First-principles data

1. InGa3Al4Sb8 [R3m]: HSE06 hybrid DFT volume 29.9 Å³ per atom
2. tricalcium tungstate [P2_1/c]: HSE06 hybrid DFT volume 12.9 Å³ per atom [experiment: volume = 12.91 Å³/atom (diffraction)]
3. TaTiNb4Ge4 [P4/m]: r2SCAN meta-GGA volume 16.5 Å³ per atom
4. Fe5Co2Ge [I4/mmm]: SevenNet-0 (machine-learned potential) volume 11.0 Å³ per atom
5. BaLuTe2F [P4/mmm]: DFT-LDA volume 28.6 Å³ per atom
6. strontium aluminum tantalate [P4/mmm], P4/mmm (form 1) before relaxation: HSE06 hybrid DFT volume 11.9 Å³ per atom
7. Sr4Pd8Bi3Sb [Fmm2], (010) in-plane biaxial strain of -1.5%: GGA-PBEsol volume 23.2 Å³ per atom
8. In2Ga4AlP7 [R3m]: GGA-PBEsol volume 21.6 Å³ per atom